{"formula": "Cu-Ag-Al compound CuAg5Al9", "sg": "C2", "xc": "PBEsol", "mean density of states in a window of roughly ±0.4 eV centred on EF [states/eV per atom]": 0.332, "ΔE_mix vs. Immm Ag2Al3 and Immm Cu2Al3 [meV atom⁻¹]": 9.822}
{"formula": "BaSi2 (barium silicide)", "sg": "P4332", "case": "silicon-site chromium, 1 in every 16 substituted", "xc": "PBEsol", "largest on-site spin moment [μ_B]": 3.261}
{"formula": "Cs2AgAuCl2F4", "sg": "Fmmm", "xc": "HSE06", "remark": "doubtful: two programs disagree under PBEsol", "mean nearest-neighbor distance dNN(F) [Å]": 2.033, "mean nearest-neighbor distance dNN(Cl) [Å]": 2.295}
{"formula": "PtNiSi", "sg": "P4/nmm", "case": "(001) surface, 12.0 Å film", "xc": "r2SCAN", "vacuum work function [eV]": 4.82}
{"formula": "La-Rh-Sn compound La6RhSn2", "sg": "P-62m", "xc": "r2SCAN", "a-axis lattice constant [Å]": 8.525, "c lattice constant [Å]": 4.504, "volumetric mass density [g/cc]": 6.874, "average nearest-neighbor distance ⟨dNN⟩ [Å]": 3.211, "minimum distance between any two atoms [Å]": 2.990}
{"formula": "Zr5C4 (zirconium carbide)", "sg": "R-3m", "xc": "PET-OMAD-S (machine-learned potential)", "E_f [eV per atom]": -0.85}
{"formula": "Mn-Al compound MnAl4", "sg": "I4/m", "case": "(110)-oriented surface, 4.4 Å thin film", "xc": "WC", "mean density of states in a window of roughly ±0.2 eV centred on EF [states/eV per atom]": 0.499, "spin polarization near the Fermi level [%]": -10.85, "largest on-site spin moment [μ_B]": 2.238}
{"formula": "CsBa2Nb3O10", "sg": "P4/mmm", "case": "neutral Ba vacancy, 32-atom cell", "xc": "PBEsol", "remark": "doubtful: the moment doesn't fit the electron count, so bands are partly filled on this k-mesh", "theoretical largest energy gap near the Fermi level [eV]": 1.280, "theoretical energy separation between the highest filled and lowest empty states [eV]": 0.000, "experimental value": "undoped CsBa2Nb3O10 (P4/mmm): band gap = 3.25 eV (powder, diffuse reflectance)"}
{"formula": "BiGaO3 (bismuth gallium oxide)", "sg": "P21/c", "case": "(001)-oriented surface, 15.1 Å thin film", "xc": "vdW-DF-C09", "IP [eV]": 5.77}
{"formula": "La4AsTe3 (10-10)", "sg": "R-3m", "case": "5.1 Å thin film", "xc": "HSE06", "vacuum work function [eV]": 2.89}
{"formula": "Pt2Si", "sg": "I4/mmm", "case": "Pb substituting for Si, 1 in 8", "xc": "r2SCAN+SOC", "ΔE_sub [eV]": 3.25}
{"formula": "Gd3FeAlS7", "sg": "P63", "xc": "r2SCAN", "remark": "doubtful: the run may have ended in a false, metastable or unconverged electronic or spin state", "theoretical largest energy gap near the Fermi level [eV]": 0.390, "theoretical energy separation between the highest filled and lowest empty states [eV]": 0.000}
{"formula": "BaGa2Ge2 (barium gallium germanide)", "sg": "P-3m1", "case": "(10-11)-oriented surface, 10.0 Å thin film", "xc": "r2SCAN", "surface energy [J/m²]": 0.39}
{"formula": "CsMo3Te3 (cesium molybdenum telluride)", "case": "(10-10) film, about 9 Å thick, with potassium in place of the outermost cesium", "xc": "HISS", "remark": "doubtful: the k-mesh, or the interpolation on it, may be too coarse", "vacuum work function [eV]": 3.57}
{"formula": "Ir-Zn compound Ir3Zn7", "sg": "C2/m", "case": "(100)-oriented surface, 13.3 Å thin film", "xc": "HSE06", "remark": "doubtful: it includes the strain energy of another functional's geometry", "surface energy [J/m²]": 1.80}
{"formula": "Cs2SrZn2S4 (cesium strontium zinc sulfide)", "sg": "C2/m", "xc": "optB88-vdW", "remark": "doubtful", "hole effective mass mh* harmonically averaged over directions [m_e]": 0.869}